Q: What does r2SCAN meta-GGA give for Na7Fe3O8 (C2)?
A: The average volume per atom is 13.4 A^3/atom.
In experiments on Na7Fe3O8 (P-1), the volume is 13.89 Å³/atom (diffraction).

Q: What does r2SCAN meta-GGA give for FeCuSe2 (I-42d)?
A: The average volume per atom is 21.1 A^3/atom.
When FeCuSe2 (P-42c) is measured, the volume is 21.12 Å³/atom (diffraction).

Task: estimate the r2SCAN meta-GGA result for NbFeSr2O6 (Fm-3m).
Answer: average volume per atom 12.6 A^3/atom

Q: What does r2SCAN+rVV10 give for HfZr2I6 (C2/m)?
A: The average volume per atom is 31.9 A^3/atom.

Q: What does r2SCAN+rVV10 give for PbKF3 (R3c)?
A: The average volume per atom is 18.6 A^3/atom.

Task: estimate the r2SCAN meta-GGA result for Al2Au2La (P4/nmm).
Answer: average volume per atom 20.8 A^3/atom

Q: What does r2SCAN meta-GGA give for MnCsO4 (I4_1/amd) (spin-unpolarized)?
A: The average volume per atom is 19.1 A^3/atom.
Measurements on MnCsO4 (Pnma) find a volume of 19.32 Å³/atom (diffraction).

Task: estimate the DFT (PBEsol) result for Ni2ZrLiH5 (P4/mmm).
Answer: average volume per atom 7.5 A^3/atom

Task: estimate the r2SCAN+U result for V3NaO6 (Cmcm).
Answer: average volume per atom 12.7 A^3/atom

Task: estimate the r2SCAN+rVV10 result for Cs2TaS3 (C2/m).
Answer: average volume per atom 31.0 A^3/atom

Q: What does DFT (PBE) give for Zr2Hf3Y2O13 (P1)?
A: The average volume per atom is 12.2 A^3/atom.

Task: estimate the HSE06 hybrid DFT result for Zn4HgTe5 (I-4).
Answer: average volume per atom 30.2 A^3/atom

Q: What does r2SCAN meta-GGA give for Al2ZnLi2S5 (Pna2_1)?
A: The average volume per atom is 19.8 A^3/atom.

Task: estimate the DFT (PBE) result for Cs2MoF6 (P-3m1).
Answer: average volume per atom 20.5 A^3/atom

Q: What does r2SCAN+rVV10 give for ZrTeI (R-3m)?
A: The average volume per atom is 31.2 A^3/atom.

Q: What does r2SCAN+rVV10 give for Sr2BaCl6 (Immm)?
A: The average volume per atom is 29.4 A^3/atom.

Task: estimate the r2SCAN meta-GGA result for Rh3Se8 (R-3).
Answer: average volume per atom 19.8 A^3/atom
Measurements on Rh3Se8 (R-3) find a volume of 19.29 Å³/atom (diffraction).

Task: estimate the DFT (PBE) result for Gd2CO (R-3m).
Answer: average volume per atom 16.1 A^3/atom

Task: estimate the DFT (PBE) result for Cr3Co2Li5O10 (P-1).
Answer: average volume per atom 8.6 A^3/atom

Q: What does r2SCAN+rVV10 give for V2SrO6 (Cmce) (spin-unpolarized)?
A: The average volume per atom is 15.6 A^3/atom.
Measurements on V2SrO6 (Pnma) find a volume of 12.49 Å³/atom (diffraction).

Q: What does r2SCAN+D4 give for HSF (I-4)?
A: The average volume per atom is 14.6 A^3/atom.

Q: What does r2SCAN+U give for Ga2MnO4 (Imma)?
A: The average volume per atom is 10.7 A^3/atom.

Task: estimate the r2SCAN meta-GGA result for AlKF4 (P4/mbm).
Answer: average volume per atom 13.0 A^3/atom
In the lab, it shows a volume of 13.06 Å³/atom (diffraction).

Q: What does r2SCAN meta-GGA give for WGaLuO6 (P312)?
A: The average volume per atom is 11.8 A^3/atom.

Q: What does r2SCAN meta-GGA give for FeOBr (Pmmn)?
A: The average volume per atom is 18.5 A^3/atom.

Q: What does r2SCAN+rVV10 give for Zr3N2Se2I2 (P-3m1)?
A: The average volume per atom is 22.7 A^3/atom.

Q: What does r2SCAN+rVV10 give for Pt3CoSe8 (P-3m1)?
A: The average volume per atom is 19.9 A^3/atom.

Q: What does r2SCAN+U give for TiAl2BaO6 (P1)?
A: The average volume per atom is 14.2 A^3/atom.

Task: estimate the r2SCAN+rVV10 result for Tl2Cs2IBr3 (R-3m).
Answer: average volume per atom 42.7 A^3/atom

Q: What does r2SCAN+U give for V3LiO6 (P1)?
A: The average volume per atom is 9.7 A^3/atom.

Task: estimate the DFT (PBE) result for Cs2Se (P42/mnm).
Answer: average volume per atom 62.2 A^3/atom

Task: estimate the HSE06 hybrid DFT result for AuCs2SF (Cmcm).
Answer: average volume per atom 34.9 A^3/atom